MoNi5 in Cmmm by GGA-PBEsol → unit-cell parameter a 3.557 angstrom, unit-cell edge length b 10.53 angstrom, lattice parameter c 3.565 angstrom, density ρ 9.682 g cm⁻³, mean nearest-neighbour (NN) spacing 2.480 angstrom
tetragonal Cu4Ti3 in I4/mmm, no. 139, +2.4% biaxial strain in (001), no Poisson relaxation by GGA-PBEsol → mean density of states in a window of roughly ±0.2 eV centred on EF 0.538 states/eV per atom, spin polarisation near the Fermi level 3.23 %, largest on-site spin moment 0.246 Bohr magnetons, energy difference ΔE with respect to the unstrained lattice 13.47 meV/atom [measured: unstrained Cu4Ti3 (I4/mmm): ordered moment = 0.17 μB (single crystal, for Ti, 5 K, single-crystal neutron diffraction)]
tetragonal CuCaAs in I41md, no. 109 by MACE-MPA-0 (machine-learned potential) → ΔHf -0.8 eV atom⁻¹
rhombohedral CrMn2GeS6 in R3, no. 146, uniaxial strain ∥ [0001]: +1.5% by HISS → total magnetic moment per atom 1.1 Bohr magnetons per atom